First-principles data

* HfN2Ta in P-6m2: r2SCAN meta-GGA ΔE_f -1.53 eV atom⁻¹
* Pb3Se4Sr in Pm-3m: PET-OMAD-S (machine-learned potential) ΔE_f -0.93 eV atom⁻¹
* MgCuSn in F-43m: DFT (PBEsol) ΔE_f -0.20 eV atom⁻¹
* PdAg2Sn in Fm-3m: PET-MAD-S 1.6 (machine-learned potential) ΔE_f -0.01 eV atom⁻¹
* CN3Zr4 in Pm-3m: DFT (PBE) (remark: doubtful: it includes the strain energy of another functional's geometry) ΔE_f -1.74 eV atom⁻¹
* Al2AsP in P3m1: DFT (PBE) ΔE_f -0.55 eV atom⁻¹
* AsHgLi in F-43m: PET-OMat-S (machine-learned potential) ΔE_f -0.31 eV atom⁻¹
* NTiZr2 in P63/mmc: DFT-LDA (remark: doubtful: it includes the strain energy of another functional's geometry) ΔE_f -0.99 eV atom⁻¹
* Ag2InSc in Fm-3m: PET-OMAD-S (machine-learned potential) ΔE_f -0.36 eV atom⁻¹
* Ru2Ti3 in I4/mmm: MACE-MPA-0 (machine-learned potential) ΔE_f -0.63 eV atom⁻¹
* N2NbTa in P4/mmm: DFT (PBEsol) ΔE_f -1.11 eV atom⁻¹
* wurtzite SeZn: PET-OMAD-S (machine-learned potential) ΔE_f -0.67 eV atom⁻¹ [experimental value: SeZn (zincblende, F-43m): formation enthalpy = -163.2 kJ/mol (300 K)]
* SrSn3Te4 in Pm-3m: DFT (PBEsol) ΔE_f -0.62 eV atom⁻¹
* antifluorite Cl6K2Pt: WC ΔE_f -1.41 eV atom⁻¹ [experimental value: formation enthalpy = -1.443 eV/atom (298 K)]
* AlCu3 in P-6m2: RPBE ΔE_f -0.06 eV atom⁻¹ [experimental value: AlCu3 (phase not stated): formation enthalpy = -16.8 kcal/mol (298 K)]
* CaLi2O4Si in I-42m: RPBE ΔE_f -2.63 eV atom⁻¹
* Ag2AuIn in P-3m1: r2SCAN meta-GGA ΔE_f 0.01 eV atom⁻¹
* TaCuNiAl in P4mm: r2SCAN meta-GGA ΔE_f -0.27 eV atom⁻¹
* IrPt in P-6m2: DFT (PBE) ΔE_f 0.18 eV atom⁻¹
* HgS3Zn2 in P3m1: DFT-LDA ΔE_f -0.64 eV atom⁻¹
* Si4TaW in Cmmm: DFT (PBE) (remark: doubtful: it includes the strain energy of another functional's geometry) ΔE_f -0.39 eV atom⁻¹
* Al2CNZr4 in P-3m1: DFT (PBEsol) ΔE_f -0.96 eV atom⁻¹
* Al2NP in R3m: vdW-DF-C09 ΔE_f -0.80 eV atom⁻¹
* BaMo2O8Pb in I-4: DFT (PBEsol) ΔE_f -2.26 eV atom⁻¹
* Mo2NbTi in Fm-3m: r2SCAN meta-GGA ΔE_f -0.08 eV atom⁻¹
* L12 AuCu3 in Pm-3m: PET-OMAD-S (machine-learned potential) ΔE_f -0.05 eV atom⁻¹ [experimental value: formation enthalpy = -0.074 eV/atom (320 K)]
* OS3Sr4 in Pm-3m: DFT-LDA ΔE_f -2.50 eV atom⁻¹
* BaF3Li in Pm-3m: PET-MAD-S 1.6 (machine-learned potential) ΔE_f -3.84 eV atom⁻¹
* AlAuCu in F-43m: r2SCAN meta-GGA ΔE_f -0.10 eV atom⁻¹
* S2Ti in I41/amd: r2SCAN meta-GGA ΔE_f -1.35 eV atom⁻¹ [experimental value: S2Ti (P-3m1): formation enthalpy = -407.1 kJ/mol (298 K)]
* B8Hf3Nb in P6/mmm: PET-OMAD-S (machine-learned potential) ΔE_f -0.99 eV atom⁻¹
* N2NbTi in R3m: DFT (PBEsol) ΔE_f -1.21 eV atom⁻¹